First-principles data

According to DFT-LDA, Sb substituting for Nb in HfNbS4 (space group P2/m) (1 in 4) (remark: doubtful: it includes the strain energy of another functional's geometry) has a substitution energy E_sub of 2.67 eV.

According to vdW-DF-cx, Hf4TiSnS12 (space group No. 2) has a volume per atom of 21.2 A^3/atom.

According to PBE+D3(BJ), a sheet of Hf3ZrSSe7 (space group Cm) (2 layers) has an effective mass of electrons of 0.33 m_e.

At the r²SCAN level, a neutral boron monovacancy (V_B) in FeB-type TiB (32-atom cell, B-rich) shows an E_form of 3.50 eV.

According to MACE-MPA-0+D3(BJ) (machine-learned potential), a neutral zinc monovacancy (V_Zn) (next to 4 S) in HgZnSSe (space group No. 160) (48-atom cell, from the pure elements) has an E_form of 2.90 eV.

At the GGA-PBE level, a (100)-oriented BaPbSn2O6 surface (space group No. 121) (11.7 Å film) shows an electron affinity of 4.90 eV.

At the MACE-MPA-0 (machine-learned potential) level, Li12Cl9I2Br (space group No. 12) shows a B_0 of 28 GPa.

At the MACE-MPA-0 (machine-learned potential) level, the neutral oxygen self-interstitial (O_i) in Mg2SiGeO6 (space group No. 8) (30-atom cell, from the pure elements) shows an E_form of 0.91 eV.

At the GGA-PBEsol level, Li4RhH4 (space group I4/m) shows a mean density of states in a window of roughly ±0.2 eV centred on E_F of 0.137 states/eV per atom.

At the GGA-PBEsol level, a (10-10)-oriented PbSn2SSe2 surface (space group No. 164) (10.9 Å film) shows a surface energy of 0.42 J/m2.

According to rev-vdW-DF2, an atomically thin sheet of TiSeTe (space group No. 156) (2 layers) has a cleavage energy E_cl of 0.39 J/m2.

According to DFT-LDA, ZrAs2 (space group No. 62) has a volume per atom of 18.3 A^3/atom. As measured, ZrAs2 (Pnma) has a volume of 18.87 Å³/atom (diffraction).

According to DFT-LDA, Zn3CdCl8 (space group R-3m) has a volume per atom of 20.8 A^3/atom.

At the PET-MAD-S 1.6 (machine-learned potential) level, the (110) surface of CaV2O6 (space group C2/m) (6.9 Å film) shows a surface energy of 0.51 J/m2.

At the GGA-PBE level, Ga2Al2NAs2P (space group Pm) shows a formation enthalpy of -0.31 eV atom⁻¹.

At the GGA-PBE level, the (110) surface of MoC (space group F-43m) (14.8 Å film) (remark: doubtful: it includes the strain energy of another functional's geometry) shows a surface energy of 1.74 J/m2.